Simulation summary

1. MoNaKO₂F₄ (100) (P4/nmm, #129), 9.0 Å film: BEEF-vdW calculated smallest valence-to-conduction band gap at the same k-point 1.532 eV
2. RuCa₂H₆ (Fm-3m, #225): HSE12s calculated smallest valence-to-conduction band gap at the same k-point 4.167 eV
3. Cd₂SPo (I-42d, #122): HSEsol calculated smallest valence-to-conduction band gap at the same k-point 0.631 eV
4. Sb₂S₃ (antimony trisulfide) (P2₁/c, #14), two-dimensional (2D) nanosheet, 4 layers: HISS calculated smallest valence-to-conduction band gap at the same k-point 2.958 eV; vs measured: bulk Sb2S3 (Pnma): smallest direct gap 1.72 eV (single crystal, direct, optical absorption)
5. MoRb₂O₂S₂ (001) (C2/c, #15), 8.4 Å film: sX-LDA calculated smallest valence-to-conduction band gap at the same k-point 3.132 eV
6. Zn₃CdMgTe₅ (11-20) (R3m, #160), 4.4 Å film: AM05 calculated smallest valence-to-conduction band gap at the same k-point 2.713 eV
7. MgRb₂ClBr₃ (Immm, #71): HSE12+SOC calculated smallest valence-to-conduction band gap at the same k-point 5.612 eV
8. Sr2BeP2 (Cmc21), (100) surface, 5.9 Å film: HSEsol+SOC calculated smallest valence-to-conduction band gap at the same k-point 1.524 eV
9. SnInI₃ (R-3, #148): HSE calculated smallest valence-to-conduction band gap at the same k-point 2.565 eV
10. ZnTe (Pmmn), (010) surface, 6.6 Å film: HSEsol calculated smallest valence-to-conduction band gap at the same k-point 2.515 eV; vs measured: bulk ZnTe (F-43m): band gap 2.39 eV (2 K)
11. tetragonal TlS (I4/mcm), (100) surface, 7.7 Å film: r²SCAN calculated smallest valence-to-conduction band gap at the same k-point 1.802 eV; vs measured: bulk TlS (α-NaFeO2 type, R-3m): optical gap 1.0 eV (normal conditions, approximate, optical absorption)
12. Na₃TaS₄ (sodium tetrathiotantalate) (I-42m, #121), (100) surface plane, 9.2 Å film: HISS calculated smallest valence-to-conduction band gap at the same k-point 3.013 eV
13. Zn₃Hg₂Se₃Te₂ (R3m, #160): HSE12 calculated smallest valence-to-conduction band gap at the same k-point 0.395 eV
14. YSbS₃ (010) (P2₁/m, #11), 12.2 Å film: HSE calculated smallest valence-to-conduction band gap at the same k-point 2.257 eV
15. PtK₂ (Fm-3m, #225): evGW0@r²SCAN calculated smallest valence-to-conduction band gap at the same k-point 2.493 eV
16. BiLiF₄ (101) (I4₁/a, #88), 9.6 Å film: HSE calculated smallest valence-to-conduction band gap at the same k-point 6.369 eV
17. fluorite-type mercuric fluoride (110), 15.7 Å film: HSE calculated smallest valence-to-conduction band gap at the same k-point 2.817 eV
18. Hg3SeTe2 (Imm2), (010) surface, 20.3 Å film: HSE calculated smallest valence-to-conduction band gap at the same k-point 0.461 eV
19. InY₅Se₄ (001) (I4/m, #87), 8.7 Å film: HSE (remark: doubtful) calculated smallest valence-to-conduction band gap at the same k-point 0.248 eV
20. BiSnSe₃ (010) (P2₁/m, #11), 4.0 Å film: HSE calculated smallest valence-to-conduction band gap at the same k-point 0.273 eV
21. Ag2SnS2Se (Cmc21): vdW-DF3-opt1 (remark: doubtful: the gap is so narrow that the bands may be crossed or inverted) calculated smallest valence-to-conduction band gap at the same k-point 0.107 eV
22. CuBa₂LiP₂ (11-20) (P-6m2, #187), 4.3 Å film: HLE16 calculated smallest valence-to-conduction band gap at the same k-point 1.210 eV
23. SnCs₂Br₄I₂ (100) (I4/mmm, #139), 15.9 Å film: GAM calculated smallest valence-to-conduction band gap at the same k-point 1.175 eV; vs measured: SnCs2Br4I2 (alloy, Fm-3m): band gap 1.63 eV (film, from diffuse reflectance spectra)
24. TlSe-type KInS2 (I4/mcm), (100) surface, 15.4 Å film: DFT-LDA calculated smallest valence-to-conduction band gap at the same k-point 2.135 eV